First-principles data

## hafnium zirconium titanium germanide (HfZrTi2Ge4) (Pmm2), (2,2) superlattice
rev-vdW-DF2 results
volume per atom: 17.9 Å3/atom

## cobalt nickel arsenide (CoNiAs2) (P-3m1)
SevenNet-0 (machine-learned potential) results
volume per atom: 14.1 Å3/atom

## Sn2Ge2Se2TeS (Pm), (1,1) superlattice
rVV10 results
volume per atom: 27.4 Å3/atom

## In3PAsSb (Imm2)
r²SCAN results
volume per atom: 29.6 Å3/atom

## alpha-Ti
r²SCAN results
volume per atom: 17.3 Å3/atom
experiment: volume 17.66 Å³/atom (diffraction)

## Mo2SSe2Te (Pm)
LDA results
volume per atom: 20.2 Å3/atom

## In2AlGaP2As2 (Pm), (1,1) superlattice
GGA-PBE results
volume per atom: 25.0 Å3/atom

## titanium zirconium silicide (TiZrSi) (Cmcm)
PET-OMAD-S (machine-learned potential) results
volume per atom: 17.4 Å3/atom

## wurtzite CdS (P63mc)
GGA-PBE results
volume per atom: 26.0 Å3/atom
experiment: volume 25.12 Å³/atom (diffraction)

## PdBrCl (R-3m), (4,4) superlattice
vdW-DF-cx results
volume per atom: 21.7 Å3/atom

## copper cobalt nickel germanide (CuCoNiGe2) (Pm), (4,4) superlattice
GGA-PBE results
volume per atom: 13.1 Å3/atom

## cesium silver gold oxide (Cs2AgAuO2) (C2/m), (1,1) superlattice
GGA-PBE results
volume per atom: 32.7 Å3/atom

## CrMoNi6 intermetallic (Pmm2), (1,1) superlattice
MACE-MPA-0 (machine-learned potential) results
volume per atom: 11.6 Å3/atom

## RbKNb2O6 (Pma2), 2 + 2 superlattice
GGA-PBE results
volume per atom: 16.3 Å3/atom

## CaBrCl (F-43m), 1 + 1 superlattice
r²SCAN results
volume per atom: 27.7 Å3/atom

## Ga2AlInN2As2 (P3m1), (1,1) superlattice
PET-OMat-S (machine-learned potential) results
volume per atom: 18.3 Å3/atom

## SnPb intermetallic (P4/mmm), (1,1) superlattice
PET-OMat-S (machine-learned potential) results
volume per atom: 30.1 Å3/atom

## Y2Ag2MgSn intermetallic (P3m1), (1,1) superlattice
PET-MAD-S 1.6 (machine-learned potential) results
volume per atom: 23.8 Å3/atom

## cobalt nickel platinum silicide (Co2NiPtSi4) (Pmm2), (1,1) superlattice
PET-OMat-S (machine-learned potential) results
volume per atom: 12.3 Å3/atom

## magnesium zinc copper oxide (Mg2ZnCuO4) (P-6m2), (1,1) superlattice
GGA-PBEsol results
volume per atom: 11.0 Å3/atom

## scandium tantalum niobium oxide (Sc2TaNbO8) (Cmmm), (2,2) superlattice
MACE-MPA-0 (machine-learned potential) results
volume per atom: 12.2 Å3/atom

## gallium aluminum bismuth antimonide (GaAlBiSb) (P3m1), (1,1) superlattice
revPBE+D3(BJ) results
volume per atom: 29.9 Å3/atom

## HfGeSi4C6 (P3m1), (1,1) superlattice
GGA-PBE results
volume per atom: 11.7 Å3/atom

## aluminum gallium arsenide (AlGaAs2) (P3m1), (4,4) superlattice
GGA-PBEsol results
remark: doubtful
volume per atom: 22.8 Å3/atom

## Hf3CN (R-3)
GGA-PBE results
volume per atom: 14.5 Å3/atom

## ZnPbHg2S2Te2 (P3m1), (2,2) superlattice
PET-MAD-S 1.6 (machine-learned potential) results
volume per atom: 30.7 Å3/atom

## hexagonal GaP
GFN1-xTB (tight binding) results
volume per atom: 22.5 Å3/atom
experiment: GaP (F-43m): volume 20.24 Å³/atom (diffraction)

## CdHgZn2Se2Te2 (Pmm2), (2,2) superlattice
GGA-PBEsol results
volume per atom: 28.0 Å3/atom

## Mo4S4Se3Te (Pm)
rev-vdW-DF2 results
volume per atom: 19.7 Å3/atom

## rocksalt HfC (Fm-3m)
GGA-PBE results
volume per atom: 12.5 Å3/atom

## wurtzite ZnTe (P63mc)
GGA-PBE results
volume per atom: 29.5 Å3/atom
experiment: volume 27.59 Å³/atom (diffraction)

## La2Br3Cl3 (P-6), (3,3) superlattice
GGA-PBEsol results
volume per atom: 28.0 Å3/atom